DFT results

formula & space group & case & theory & volume per atom [Å3/atom] & measured \\
\hline
cadmium mercury oxide (CdHg$_{3}$O$_{4}$) & Pm & biaxial ε$_{∥}$ = -2%, (010) plane & BEEF-vdW & 17 & - \\
ScPtGa & P63/mmc & - & DFT-r2SCAN & 17 & - \\
cesium lead gallium chloride (CsPbGaCl$_{6}$) & P312 & - & DFT-PBEsol & 34 & - \\
Ge$_{2}$C$_{3}$ & C2/m & - & GFN1-xTB (tight binding) & 11 & - \\
NbAu2 & P6/mmm & - & DFT-r2SCAN & 17 & volume 16.69 Å³/atom (diffraction) \\
lanthanum cobalt silver silicide (LaCoAgSi$_{2}$) & F222 & - & DFT-PBEsol & 17 & - \\
ZrTi$_{2}$S$_{3}$Se$_{3}$ & P3m1 & 2 GPa & optB88-vdW & 21 & - \\
magnesium telluride & R3m & - & DFT-r2SCAN & 34 & MgTe (P63mc): volume 33.00 Å³/atom (diffraction) \\
In2Ga2N3Sb & R3m & at 8 GPa & DFT-PBEsol & 16 & - \\
fluorite-type barium bromide & - & - & rVV10 & 38 & BaBr2 (Pnma): volume 33.90 Å³/atom (diffraction) \\
KCuO & I4/mmm & -1.5% biaxial strain in the (001) plane & DFT-r2SCAN & 19 & unstrained KCuO (I4/mmm): volume 19.82 Å³/atom (diffraction) \\
YCoAl$_{2}$ intermetallic & Cmcm & +0.5% [100] uniaxial strain & DFT-PBEsol & 17 & - \\
4H-ZnS & P63mc & - & vdW-DF3-opt1 & 19 & volume 19.81 Å³/atom (4-layer polytype, diffraction) \\
Rh4SiP & R-3m & - & TM & 14 & - \\
HfTiAu$_{2}$ intermetallic & P4mm & - & TPSS & 18 & - \\
aluminum tungsten oxide (Al$_{2}$WO$_{6}$) & P$\bar{3}$1m & - & LAK & 9 & - \\
sodium peroxide & P6$_{3}$/mmc & - & DFT-PBEsol & 12 & NaO (P-62m): volume 12.48 Å³/atom (diffraction) \\
Ti$_{3}$CoIr$_{2}$Al$_{6}$ intermetallic & Cmmm & 5 GPa & DFT-PBEsol & 14 & - \\
zinc blende indium antimonide & - & -1.2% [001] uniaxial strain & DFT-r2SCAN & 35 & unstrained InSb (F-43m): volume 33.98 Å³/atom (diffraction) \\
titanium nickel germanide (TiNiGe) & Pnma & - & PET-MAD-S 1.6 (machine-learned potential) & 14 & - \\
magnesium cadmium mercury telluride (MgCd$_{2}$Hg$_{2}$Te$_{5}$) & R3m & - & PET-OMat-S+D3(BJ) (machine-learned potential) & 35 & - \\
KAgSnCl6 & P312 & - & DFT-r2SCAN & 30 & - \\
AlGa$_{3}$PAs$_{3}$ & Pmm2 & biaxial ε$_{∥}$ = -1.5%, (001) plane & DFT-r2SCAN & 22 & - \\
alpha-Ti$_{3}$C$_{2}$Al & - & - & PET-OMAD-S (machine-learned potential) & 12 & - \\
Ru2Pt3 & R-3m & +1.6% biaxial strain in the (0001) plane & DFT-r2SCAN & 15 & - \\
AlB2-type zirconium diboride & - & -2.4% [1$\bar{1}$00] uniaxial strain & SevenNet-l3i5 (machine-learned potential) & 10 & unstrained ZrB2 (P6/mmm): volume 10.18 Å³/atom (diffraction) \\
Nb3V2Cr & Cmmm & +2.4% biaxial strain in the (001) plane & DFT-r2SCAN & 16 & - \\
SnHg$_{4}$Ge$_{3}$S$_{4}$ & P3m1 & - & DFT-PBEsol & 23 & - \\
Na3Au3H4F2 & Cm & - & PET-MAD-S 1.6 (machine-learned potential) & 15 & - \\
Cu$_{2}$In intermetallic & C2/c & biaxial ε$_{∥}$ = +2.4%, (010) plane & DFT-PBEsol & 15 & - \\
indium gallium aluminum arsenide (InGa$_{2}$AlAs$_{4}$) & Amm2 & - & DFT-HSE06 & 24 & - \\
ScInN2 & R-3m & - & DFT (LDA) & 12 & - \\